First-principles data

[PET-OMat-S (machine-learned potential)] TiNb11 (No. 65), -1% axial strain in the [100] direction: cell volume per atom = 18.2 Å3/atom
[DFT (LDA)] antimony selenoiodide (No. 186): cell volume per atom = 30.5 Å3/atom; vs measured: SbSeI (Pnma): volume = 31.15 Å³/atom (diffraction)
[WC] Dy2Pt5Si2 (No. 123): total magnetic moment per atom = 1.08 μ_B/atom
[SevenNet-0 (machine-learned potential)] RbNaMoF6 (P312): lowest optical phonon frequency at Γ (imaginary shown as negative) = 42.22 cm^-1
[DFT-HSE06] Ti2Te3 (No. 148), biaxially strained by -3% in the (10-10) plane: N(E) within ~0.2 eV of E_F = 0.434 states/eV per atom, E_strain = 17.59 meV atom⁻¹, mean in-plane stress σ_∥ (positive = tensile) = -4.026 GPa
[SevenNet-0 (machine-learned potential)] Y2AuPd3 (No. 99): E_f = -0.86 eV/atom
[DFT-HSE06] Pb4Mg2Se5Te (P-3m1), +2.4% biaxial strain in the (11-20) plane, other dimensions held: ⟨d_NN⟩ = 3.000 Å, minimum distance from Se to its nearest neighbors = 2.838 Å, maximum distance from Se to its first-shell neighbors = 3.153 Å
[MS-B86bl] rock-salt LaN (Fm-3m): cell volume per atom = 18.6 Å3/atom; vs measured: volume = 18.50 Å³/atom (diffraction)